Crystal & Symmetry & Case & Theory & Remark & Computed smallest direct gap [eV] & expt. \\
\hline
Ru₄Ge₃Sn & R3 & - & HSE06 hybrid DFT & doubtful: the step to a band edge, which was taken from another method's bands, may not hold here & 0.482 & - \\
GaTe & - & sheet, +1% biaxial strain in its plane & PBE0@PBE & - & 2.741 & - \\
rhombohedral lanthanum gallate & - & (0001)-plane biaxial strain: +1.5% & DFT (PBE) & - & 3.547 & unstrained LaGaO3 (Pnma): band gap = 4.4 eV \\
tin cadmium oxide SnCdO₂ & P2₁/m & same cell size and shape as SnZnO₂ & PBE+D3(BJ) & doubtful: the gap is so narrow that the bands may be crossed or inverted & 0.962 & - \\
sodium silver chloride NaAgCl₂ & P3̄m1 & (0001)-plane biaxial strain: -0.75% & HSE06@PBE & - & 3.101 & - \\
tin monoxide (SnO) & Pmn2₁ & +1.5% [001]/[100] shear strain & HSE06@PBE & - & 2.555 & unstrained SnO (P4/nmm): smallest direct gap = 2.27 eV \\
zinc selenide (ZnSe) & - & same cell size and shape as ZnS & HSE06@PBE & - & 3.146 & unstrained ZnSe (P63mc): band gap = 2.87 eV (single crystal, 15 K, optical transmission) \\
potassium scandium hafnium oxide KScHf₂O₆ & I4̄2m & - & LAK & - & 3.659 & - \\
zinc-blende boron nitride & - & - & HSE06 hybrid DFT & - & 10.55 & BN (hexagonal (layered), P63/mmc): smallest direct gap = 6.42 eV (film, 300 K, photocurrent excitation spectroscopy) \\
barium lead hafnium oxide BaPbHf₂O₆ & P4/mmm & - & DFT (PBEsol) & - & 3.493 & - \\
CuAu-ordered InGaP2 & P-4m2 & - & DFT-LDA & - & 0.849 & Ga0.5In0.5P (alloy, F-43m): band gap = 1.85 eV (direct) \\
AlGaHfMoO8 & Cm & -1.2% biaxial strain in the (010) plane & DFT (PBEsol) & - & 1.948 & - \\
cadmium zinc sulfide CdZn₂S₃ & P3m1 & biaxially strained by +1.6% in the (0001) plane, cell otherwise fixed & DFT (PBE) & - & 1.467 & - \\
Mo₄Te₇S & Cm & (001)-plane biaxial strain: +1.5% & HSE06@PBE & - & 1.256 & - \\
scandium gallium aluminum nitride ScGaAl₂N₄ & Cm & - & HSEsol & - & 4.340 & - \\
BiSb₃Se₄Te₂ & Pm & (001)-plane biaxial strain: +2.4% & GW (G₀W₀@PBE) & - & 0.372 & - \\
ferroelectric lithium niobate & - & -3% [11̄00] uniaxial strain, lateral dimensions fixed & DFT (PBEsol) & - & 3.497 & unstrained LiNbO3 (R3c): smallest direct gap = 3.8 eV (single crystal, optical absorption) \\
yttrium aluminum oxide YAl₃O₆ & C2/m & (001)-plane biaxial strain: -3.6% & GW (G₀W₀@PBEsol) & - & 7.191 & - \\
Cu₂Al₂SbPCl₂ & C2 & biaxially strained by +1.6% in the (100) plane, cell otherwise fixed & GLLB-SC & - & 2.870 & - \\
HfSSe & P3m1 & +2% uniaxial deformation along [112̄0] & GW (G₀W₀@PBE) & - & 2.383 & - \\
gallium aluminum arsenide GaAl₃As₄ & Amm2 & - & HSE03 & - & 1.766 & Ga0.25Al0.75As (alloy, F-43m): smallest direct gap = 2.42 eV (300 K, Schottky barrier photoresponse) \\
AlScO3 & Pnma & - & DFT (PBE) & - & 3.274 & - \\
AlB3P4 & P-43m & - & PBE0 & - & 2.326 & - \\
CdIn₂Se₂Te₂ & C2 & +3% [100] uniaxial strain, lateral dimensions fixed & HSE06 hybrid DFT & - & 1.343 & - \\